Simulation summary

When Mn₄AsCl₅ (P2/m, monoclinic) is calculated with r2SCAN+U+rVV10, the volume is 22 A^3/atom.
Experimentally, TiPt (Pm-3m) has a volume of 16.26 Å³/atom (diffraction). We ran DFT (r2SCAN) on B19 TiPt (Pmma) and found that its volume is 15 A^3/atom.
When V₂NiP (I4̄, tetragonal) is calculated with DFT (PBE), the volume is 12 A^3/atom.
When Ba₂TaSbO₆ (R3, rhombohedral) is calculated with r2SCANh, the volume is 16 A^3/atom.